First-principles data

cubic Ag3AsSe4 [P-43m] | WC | density of states within about 0.2 eV of the Fermi level: 0.497 states/eV per atom
monoclinic Nb2HgCl6 [C2/m] | HSE06+D3(BJ) | bulk modulus: 25 GPa
trigonal Ta2Nb2CN [P3m1], +2% biaxial strain in the (0001) plane | DFT-PBEsol | density of states within about 0.2 eV of the Fermi level: 0.390 states/eV per atom | energy relative to the unstrained cell: 16.22 meV/atom | mean in-plane stress, positive in tension: 9.337 GPa
PdRu7Si4 [I-42m] | DFT-PBEsol | formation energy: -0.16 eV per atom
cubic Gd3ScN [Pm-3m] | optB86b-vdW+U | net magnetic moment: 4.57 μB per atom
orthorhombic AlNiCu2 [Pmm2], on the lattice of IrNiCu2 | DFT-r2SCAN | electron-phonon coupling constant λ: 0.234 | electrons' mean free path at 300 K: 14.41 nm
triclinic ordered MgAs0.5P3.5 [P1], -1% biaxial strain in the (001) plane | PET-MAD-S 1.6 (machine-learned potential) | energy relative to the unstrained cell: 1.392 meV/atom | mean in-plane stress, positive in tension: -1.116 GPa
orthorhombic BaZn2SnGe [Imm2] | mBEEF | density of states within about 0.2 eV of the Fermi level: 0.266 states/eV per atom
CsInF2Cl2 [P4/mmm] | PET-MAD-S 1.6 (machine-learned potential) (remark: without LO-TO splitting) | highest zone-center phonon frequency: 480 cm⁻¹
hexagonal BaZnCu [P-6m2] | DFT-r2SCAN | formation energy: -0.09 eV per atom
tetragonal KCsMg2P2 [P4mm] | DFT-PBEsol | volume: 26.8 Å³ per atom
rhombohedral Mg2CdZnO4 [R-3m], +1% uniaxial strain along [0001] | DFT (LDA) | calculated band gap: 1.73 eV
trigonal HgAlSBr [P3m1] | DFT-r2SCAN | calculated smallest direct gap: 2.413 eV
RbCrF6 [R-3], -3.6% biaxial strain in the (0001) plane | HSEsol | lowest optical phonon at the zone centre (negative if imaginary): -207.1 cm⁻¹
orthorhombic BaNiO2 [Cmcm], +2.4% shear strain between [001] and [010] | DFT-HSE06 (remark: without LO-TO splitting) | highest zone-center phonon frequency: 611 cm⁻¹
trigonal HfHgS2 [P3m1] | DFT-HSE06 | calculated smallest direct gap: 0.817 eV
TaCu2 [Fmmm] | r2SCAN+rVV10 | density of states within about 0.4 eV of the Fermi level: 0.711 states/eV per atom
rhombohedral Ba3Lu4O9 [R-3] | DFT-HSE06 | calculated smallest direct gap: 4.981 eV [experimental value: Ba3Lu4O9 (R3): band gap 5.64 eV (powder, diffuse reflectance)]
trigonal W3MoS2Se6 [P3m1], -0.75% biaxial strain in the (0001) plane | PET-OMat-S+D3(BJ) (machine-learned potential) (remark: without LO-TO splitting) | highest zone-center phonon frequency: 420 cm⁻¹
tetragonal CsKRb2Mg4P4 [I4mm], +2% biaxial strain in the (100) plane | DFT-r2SCAN | lowest optical phonon at the zone centre (negative if imaginary): 58.33 cm⁻¹ | mean electronic relative permittivity: 5.518 | long-wavelength refractive index (mean over directions): 2.349
rhombohedral ordered Mg0.5Hg0.5S [R-3m], +1% biaxial strain in the (0001) plane, other dimensions held | DFT-PBEsol (remark: without LO-TO splitting) | highest zone-center phonon frequency: 377 cm⁻¹
hexagonal Y2Ni2Te [P-6m2], -1% biaxial strain in the (0001) plane | DFT-PBEsol (remark: without LO-TO splitting) | highest zone-center phonon frequency: 276 cm⁻¹
tetragonal Al6As5Sb [P-4m2] | DFT-PBEsol (remark: doubtful) | mean electronic relative permittivity: 10.02 | mean lattice thermal conductivity at 300 K: 33.96 W/(m K) | lattice thermal conductivity across the c axis at 300 K: 39.24 W/(m K) | lattice thermal conductivity along the c axis at 300 K: 23.41 W/(m K) | mean lattice thermal conductivity at 300 K with a single isotope of each element: 34.18 W/(m K) | long-wavelength refractive index (mean over directions): 3.166
tetragonal TaPd [P4/nmm], -1.5% biaxial strain in the (001) plane | DFT-r2SCAN | lattice constant a: 3.238 Å | lattice constant c: 6.182 Å | density: 14.72 g/cm³ | mean distance to the nearest neighbour: 2.678 Å | shortest distance from Pd to its first shell of neighbours: 2.678 Å | longest distance from Pd to its first shell of neighbours: 3.238 Å